First-principles data

Within GFN1-xTB (tight binding), WS₂ (P4₂/mnm) is found to have a calculated band gap of 0.00 eV. When WS2 (2H, P63/mmc) is measured, the band gap is 1.3 eV (indirect).

RuCoNi (I4mm) was studied in DFT-LDA, where its density of states within about 0.2 eV of the Fermi level equals 1.608 states/eV per atom, its mean Fermi velocity equals 2.678 10⁵ m/s and its largest spin moment on one atom equals 0.002 μB.

A sheet of Pt3TeSSe4 (-0.8% uniaxial strain along a shortest lattice vector) was studied in GGA-PBEsol (remark: doubtful), where its electron affinity equals 4.60 eV.

Within PET-OMat-S (machine-learned potential), Sr₂ZrTiO₆ (Fm3̄m) is found to have a volume of 13.3 Å³ per atom.

Within PBE+SOC, rhombohedral Bi (remark: doubtful) is found to have a density of states within about 0.4 eV of the Fermi level of 0.215 states/eV per atom.

NaCl-type KBr (under 1 GPa) was studied in DFT-LDA, where its volume equals 30.8 Å³ per atom. As measured, KBr (Fm-3m) at ambient pressure has a volume of 35.94 Å³/atom (diffraction).

Within GGA-PBE, WReO₆ (P4/mbm) (remark: doubtful: it includes the strain energy of another functional's geometry) is found to have a formation energy of -1.88 eV per atom.

Cd₃GaN (Pm3̄m) was studied in PET-OMAD-S (machine-learned potential), where its lowest optical phonon at the zone centre (negative if imaginary) equals 15.54 cm⁻¹.

cubic CsSnBr₃ (Pm3̄m) (biaxially strained by -0.5% in the (110) plane) was studied in r²SCAN (remark: doubtful: the result may have an error that comes from the set-up or the analysis), where its mean electron effective mass equals 0.13 electron masses.

Within GGA-PBE, ordered In₀.₅Al₀.₅Sb (R3̄m) is found to have a lattice constant a of 4.162 Å, a lattice constant c of 21.23 Å, a density of 6.028 g/cm³ and a mean distance to the nearest neighbour of 2.928 Å.

SrInMnO₄ (I4mm) was studied in CHGNet 0.3.0 (machine-learned potential) (remark: not the ground state), where its volume equals 13.0 Å³ per atom.

Within GGA-PBE, cubic GaSb is found to have a volume of 30.0 Å³ per atom.

CaMgCo₂Al₈ (Cmmm) was studied in MACE-MPA-0 (machine-learned potential), where its volume equals 17.9 Å³ per atom.

Within MACE-MPA-0 (machine-learned potential), HfCoNi₂Si₄ (Pm) ([100] axis strained by +2%, remaining dimensions unchanged) is found to have an energy relative to the unstrained cell of 3.023 meV/atom and a uniaxial stress, positive in tension of 3.542 GPa.

Janus SnSSe (P3m1) (biaxially strained by +1.6% in the (0001) plane) was studied in GW (G₀W₀@PBE), where its calculated smallest direct gap equals 1.343 eV.

Within GGA-PBEsol, HfZrNbN₃ (P3̄m1) (+3% (0001) biaxial strain, out-of-plane dimension fixed) is found to have a density of states within about 0.4 eV of the Fermi level of 0.374 states/eV per atom, an energy relative to the unstrained cell of 38.67 meV/atom and a mean in-plane stress, positive in tension of 17.69 GPa.

A sheet of SnCdSe2 (+3% uniaxial strain along a shortest lattice vector) was studied in WC, where its hole mass (harmonic mean over directions) equals 0.677 m_e.

ordered BaSi₁.₅Ge₀.₅ (Imm2) (uniaxial strain ε = -1.5% along [010]) was studied in GGA-PBEsol, where its volume equals 25.3 Å³ per atom.

Within SevenNet-0 (machine-learned potential), Ba2NI (R-3m) is found to have a lowest optical phonon at the zone centre (negative if imaginary) of 52.64 cm⁻¹.

VNbO4 (Cmmm) was studied in DFT-LDA, where its net magnetic moment equals 0.30 μB per atom.

LuFe₆Ge₃Si₃ (P6̄m2) (uniaxial strain ε = +2.4% along [0001]) was studied in GGA-PBEsol, where its calculated band gap equals 0.00 eV.

Within GGA-PBEsol, HfTi₂SiO₈ (Pm) ([010] axis strained by +3%, remaining dimensions unchanged) is found to have a hole mass (harmonic mean over directions) of 1.769 m_e, an energy relative to the unstrained cell of 12.65 meV/atom and a uniaxial stress, positive in tension of 13.19 GPa.

Within GGA-PBE, NbFe6Ge6 (P6/mmm) (+3% shear strain between [1-100] and [0001]) is found to have a mean distance to the nearest neighbour of 2.498 Å, a shortest distance from Nb to its first shell of neighbours of 2.730 Å and a longest distance from Nb to its first shell of neighbours of 3.275 Å.

Within HSE06@PBE, ordered AlSb₀.₅As₀.₅ (P4̄m2) is found to have a calculated band gap of 1.45 eV.